Computed values

With r²SCAN, we obtain for Co4CuPd [P-6, hexagonal] (+0.8% uniaxial strain parallel to [11-20]) a DOS within ~0.2 eV of EF of 0.731 states/eV per atom, a spin polarization ratio near the Fermi energy of -62.55 % and a maximum site-projected spin moment of 1.955 Bohr magnetons.
Calculations on Ca4SSe3 [Cmmm, orthorhombic] with LDA yield an average volume per atom of 23.7 Å³ per atom.
Calculations on BaCu2S2 [I4/mmm, tetragonal] with PET-MAD-S 1.6 (machine-learned potential) yield an average volume per atom of 19.0 Å³ per atom. When BaCu2S2 (Pnma) is measured, the volume is 19.67 Å³/atom (diffraction).
With optB88-vdW, we obtain for Al3Ta4Ti [Fmmm, orthorhombic] (remark: doubtful: it includes the strain energy of another functional's geometry) a heat of formation of -0.15 eV atom⁻¹.
Calculations on TiW5Al2 [P-4m2] with SevenNet-l3i5 (machine-learned potential) yield a Hill-averaged shear modulus GH of 81.59 GPa, an E_VRH of 217.2 GPa, a C11 of 367.4 GPa, a C12 of 147.6 GPa, a C13 of 139.0 GPa and a C33 of 344.1 GPa.
Calculations on Mg2S3TeZn2 [Cm, monoclinic] with MACE-MPA-0 (machine-learned potential) yield a lowest zone-centre optic mode frequency (negative when imaginary) of 57.38 1/cm.
Calculations on YPd4Cu2Si [R-3m] (+1.5% biaxial strain in the (0001) plane, other dimensions held) with r²SCAN (remark: doubtful) yield an energy difference ΔE with respect to the unstrained lattice of 6.903 meV/atom.
With GGA-PBEsol, we obtain for AsBGaP [R3m, rhombohedral] ((0001) biaxial strain, ε = +1.2%) an average volume per atom of 17.1 Å³ per atom.